First-principles data

| formula | space group | method | shear modulus of elasticity [GPa] | modulus of elasticity in tension [GPa] | lab value |
|---|---|---|---|---|---|
| triclinic Li3MgBeAl7Sb4Te8 | P1 | r2SCAN+rVV10 | 19 | 49 | - |
| orthorhombic CsHf2N3 | Cmc21 | r2SCAN | 47 | 126 | - |
| TlNi2GeO3(AsO4) | P31c | r2SCAN+U+rVV10 | 55 | 143 | - |
| orthorhombic MgGeN2 | Pna21 | r2SCAN+rVV10 | 91 | 231 | - |
| LiSiB6 | R-3m | r2SCAN | 166 | 377 | - |
| rhombohedral PbSbTeSeI | R-3m | r2SCAN+rVV10 | 15 | 37 | - |
| Ca2GeN2 | P42/mbc | r2SCAN | 60 | 146 | - |
| triclinic Y7TiGeW7O32 | P1 | r2SCAN+U | 65 | 171 | - |
| WSeS | P-3m1 | r2SCAN+rVV10 | 40 | 98 | - |
| Ca2Ta3N6 | C2/m | r2SCAN | 124 | 304 | - |
| tetragonal V4Os | P42/mmc | r2SCAN | 90 | 240 | - |
| CNS2F5 | P-1 | r2SCAN+rVV10 | 6 | 16 | - |
| monoclinic Ir10Cu2Au16Be12Cd2Al3 | C2/m | r2SCAN | 61 | 163 | - |
| MgAgSb | F-43m | r2SCAN+rVV10 | 22 | 59 | MgAgSb (I-4c2): Young's modulus = 55 GPa (polycrystal, nanostructure, indentation) |
| CuAl2BO6 | Pnma | r2SCAN+U | 132 | 327 | - |
| Hf8O15F2 | C2/c | r2SCAN | 88 | 227 | - |
| rhombohedral Tl7Pb15Bi5O | R3m | r2SCAN+rVV10 | 6 | 18 | - |
| orthorhombic MoGa2 | Cmcm | r2SCAN | 107 | 264 | - |
| tetragonal AgIn2AlSb2Te2 | P-4m2 | r2SCAN+rVV10 | 19 | 50 | - |
| In3Al3SiS8 | P222 | PBEsol | 19 | 47 | - |
| tetragonal PbNi3O4 | P4/nmm | r2SCAN+U | 36 | 93 | - |
| trigonal LiLuTe2 | P-3m1 | r2SCAN | 24 | 58 | - |
| trigonal Re10OsC3N2 | P3m1 | r2SCAN | 252 | 630 | - |
| Cd14SnTe16 | P-42m | r2SCAN+rVV10 | 13 | 36 | - |